the study of adsorption in HSE06 (starting from r2SCAN's structures) run on LiBiO3 (R-3), (0001) surface, slab: large finished: HSE06 adsorption energy of OH = 2.58 eV
r2SCAN+rVV10 run on orthorhombic Al2AsInP2 (Cmc21, #36) finished: calculated band-gap energy = 1.89 eV
DFT-r2SCAN run on Zr(TeO3)2 (P21/c) finished: formation energy from the elements = -1.95 eV/atom
r2SCAN+rVV10 run on orthorhombic O3Te (Pnma, #62) finished: magnetization M = 0.00 μ_B/atom
r2SCAN+rVV10 run on monoclinic Mo16O87SeV16 (Cm, #8) finished: formation energy from the elements = -2.18 eV/atom
DFT-r2SCAN run on rhombohedral AlO4V2 finished: weighted surface energy of the Wulff shape = 1.97 J m⁻², degree of flatness of the equilibrium particle shape = 1.01, crystal elongation from the Wulff construction = 1, sphericity Ψ of the equilibrium particle shape = 0.96, energy of formation of a 5 nm nanocrystal = -2.678 eV/atom
HSEsol run on monoclinic Ag3CuGe8Na20Se28 (P2, #3) finished: formation energy from the elements = -0.84 eV/atom
r2SCAN+rVV10 run on PbSbTeSeI (Pnma), (100) surface finished: surface energy σ = 0.19 J m⁻²
r2SCAN+U run on (211) tetragonal Al2CuO4 surface (I41/amd, #141) (remark: may be polar) finished: surface energy σ = 1.73 J m⁻²
DFT-r2SCAN run on luzonite (AsCu3S4) finished: cell volume per atom = 18.1 Å^3/atom [measured: AsCu3S4 (Pmn21): volume 18.37 Å³/atom (diffraction)]
RPBE run on (010) orthorhombic Nd7O4Se8V surface (Pbam, #55) finished: C adsorption energy (RPBE) = 5.05 eV
DFT-r2SCAN run on cubic Ga15GeIr16Os16Ti16 (I-43m, #217) finished: formation energy from the elements = -0.70 eV/atom
DFT-HSE06 run on tetragonal F2Mg2Se (I41/amd, #141) finished: calculated minimum direct energy gap = 4.21 eV, calculated SOC-corrected band gap = 4.07 eV, ρ_calc = 3.04 g/cm3, ΔE vs. competing phases = 96 meV/atom
r2SCAN+U run on triclinic Al2Ni7O10 (P-1, #2) finished: bulk modulus K = 194 GPa
DFT-r2SCAN run on orthorhombic Ni2Ta3W (Fmm2, #42) finished: formation energy from the elements = -0.17 eV/atom
DFT-HSE06 run on monoclinic AsPd6S (P21/c, #14) finished: calculated band-gap energy = 0.00 eV
r2SCAN+U+rVV10 run on Co2(SeO3)(TeO3) (R-3) finished: calculated band-gap energy = 2.66 eV
DFT-r2SCAN run on (10-10) Ni3Sn-type Al3La surface (P63/mmc, #194) finished: surface energy σ = 1.02 J m⁻²
DFT-r2SCAN run on CaZr35 (P6/mmm) finished: cell volume per atom = 23.3 Å^3/atom
DFT-HSE06 run on orthorhombic LiSbSr (Pnma, #62) finished: calculated minimum direct energy gap = 1.18 eV, calculated SOC-corrected band gap = 1.01 eV
r2SCANh run on Ba7CuAl17Se32 (P1) finished: magnetization M = 0.00 μ_B/atom
r2SCAN+rVV10 run on monoclinic GeOsSe (P21/c, #14) finished: formation energy from the elements = -0.16 eV/atom
DFT-r2SCAN run on monoclinic K5NbO5 (C2/c, #15) finished: formation energy from the elements = -2.09 eV/atom
DFT-r2SCAN run on monoclinic Ge2RuSc2 (C2/m, #12) finished: magnetization M = 0.00 μ_B/atom
r2SCAN+D4 run on monoclinic As3Se4 (C2/m, #12) finished: magnetization M = 0.00 μ_B/atom
DFT-r2SCAN run on (103) tetragonal Be2GaLiSe4 surface (I-4, #82) finished: surface energy σ = 0.55 J m⁻²
DFT-r2SCAN run on Ru3Be (P63/mmc), (0001) surface finished: surface energy σ = 2.17 J m⁻²
r2SCAN+rVV10 run on tetragonal Al3As6In4LiTe2 (P-4m2, #115) finished: calculated band-gap energy = 1.17 eV
DFT-r2SCAN run on Ba2CdHfO5 (Pmma) finished: ρ_calc = 7.20 g/cm3, ΔE vs. competing phases = 78 meV/atom, cohesion energy = 5.72 eV/atom
HSE06 with spin-orbit coupling where it matters, over all directions run on triclinic BaCl2Ga2Ge2Mg3O10 (P-1, #2) finished: effective mass of electrons = 0.38 m₀
DFT-r2SCAN run on trigonal ordered Sc0.1Al0.9N (P3m1, #156), neutral V(N) center, under nitrogen-rich conditions finished: energy of formation = 4.36 eV
DFT-HSE06 run on trigonal I2Zn (P3m1, #156) finished: calculated minimum direct energy gap = 1.86 eV, calculated SOC-corrected band gap = 1.50 eV [measured: I2Zn (I41/acd): band gap 4.75 eV]